With LDA, we obtain for Ni7Cu2 [No. 189] (remark: doubtful: it includes the strain energy of another functional's geometry) a formation energy of 0.1 eV atom⁻¹. Calculations on BiAlO3 [No. 54] with LDA (remark: doubtful: it includes the strain energy of another functional's geometry) yield a formation energy of -2.4 eV atom⁻¹. With r2SCAN, we obtain for AgAu2AsTe4 [No. 121] a formation energy of 0.0 eV atom⁻¹. With PBEsol, we obtain for Ta7Fe6 [No. 166] a formation energy of -0.2 eV atom⁻¹. Calculations on P2O5 [C2/c] with PBEsol yield a formation energy of -1.9 eV atom⁻¹. When P4O10 (phase not stated) is measured, the formation enthalpy is -2984 kJ/mol (298 K, relative to white P). With PET-OMat-S (machine-learned potential), we obtain for CoNi2Ge4 [No. 166] a formation energy of -0.2 eV atom⁻¹. Calculations on Ni2Cu2Sn3 [No. 38] with HSE06 yield a formation energy of 0.0 eV atom⁻¹. With rSCAN, we obtain for K2CuAuF6 [No. 139] (remark: doubtful: it includes the strain energy of another functional's geometry) a formation energy of -2.0 eV atom⁻¹. With MACE-MPA-0 (machine-learned potential), we obtain for MnPd7 [No. 139] a formation energy of -0.1 eV atom⁻¹. Calculations on InGeP [No. 160] with HSE06 (remark: doubtful: it includes the strain energy of another functional's geometry) yield a formation energy of 0.1 eV atom⁻¹. With MACE-MPA-0 (machine-learned potential), we obtain for La6Co2Pd [P-31m] (P-31m order with 33% unlike pairs) a formation energy of -0.2 eV atom⁻¹. With revTPSS, we obtain for Sn2CdBr6 [No. 162] (remark: doubtful: it includes the strain energy of another functional's geometry) a formation energy of -0.9 eV atom⁻¹. Calculations on In4Ga3As6Sb [No. 160] with r2SCAN+SOC (remark: doubtful: it includes the strain energy of another functional's geometry) yield a formation energy of -0.4 eV atom⁻¹. With LDA, we obtain for Ba2Rh2Zn [No. 71] (remark: doubtful: it includes the strain energy of another functional's geometry) a formation energy of -0.3 eV atom⁻¹. Calculations on Ti4C2SnPb [No. 10] with r2SCAN+SOC yield a formation energy of -0.7 eV atom⁻¹. Calculations on ordered Cs0.5Li1.5S [No. 115] with HSE06 yield a formation energy of -1.0 eV atom⁻¹. With PBEsol, we obtain for BaPtBiO6 [No. 163] a formation energy of -1.3 eV atom⁻¹. With PBEsol, we obtain for MnRh2Cd4 [No. 123] a formation energy of 0.1 eV atom⁻¹. Calculations on Co3Ge [No. 225] with RPA@PBEsol (remark: doubtful: it includes the strain energy of another functional's geometry) yield a formation energy of -0.1 eV atom⁻¹. With LDA, we obtain for MoAu3 [No. 59] (remark: doubtful: it includes the strain energy of another functional's geometry) a formation energy of 0.3 eV atom⁻¹. With r2SCAN, we obtain for Mo2ReSnS8 [No. 38] (remark: doubtful: it includes the strain energy of another functional's geometry) a formation energy of -0.5 eV atom⁻¹. Calculations on Al4NPAs2 [No. 156] with MS-PBEl (remark: doubtful: it includes the strain energy of another functional's geometry) yield a formation energy of -0.5 eV atom⁻¹. Calculations on YTaO4 [No. 36] with LDA (remark: doubtful: it includes the strain energy of another functional's geometry) yield a formation energy of -3.7 eV atom⁻¹. In the lab, YTaO4 (M' monoclinic, P2/c) shows a formation enthalpy of -2067 kJ/mol (powder, 298 K, oxide melt solution calorimetry with literature oxide enthalpies). With HSE06, we obtain for Ta2Ru7Co [P3m1] (remark: doubtful) a formation energy of 0.1 eV atom⁻¹. Calculations on WNb2 [P-1] with PET-MAD-S 1.6 (machine-learned potential) yield a formation energy of 0.0 eV atom⁻¹. With PET-MAD-S 1.6 (machine-learned potential), we obtain for AlTiPt6 [No. 123] a formation energy of -0.8 eV atom⁻¹. Calculations on CoInGe [No. 129] with MACE-MPA-0 (machine-learned potential) yield a formation energy of 0.0 eV atom⁻¹. Calculations on Ba2RuZnO6 [Fm-3m] with r2SCAN+D3(BJ)-ATM (remark: not the ground state) yield a formation energy of -2.1 eV atom⁻¹. With r2SCAN, we obtain for La4CuIn3 [No. 123] a formation energy of -0.5 eV atom⁻¹. With r2SCAN, we obtain for CdZnHfSe4 [No. 82] a formation energy of -1.0 eV atom⁻¹. With r2SCAN+D3(BJ)-ATM, we obtain for VPd5Si [P4/mmm] a formation energy of -0.5 eV atom⁻¹. Calculations on In4GaAlAs6 [No. 8] with PBEsol+D3 (remark: doubtful: it includes the strain energy of another functional's geometry) yield a formation energy of -0.2 eV atom⁻¹.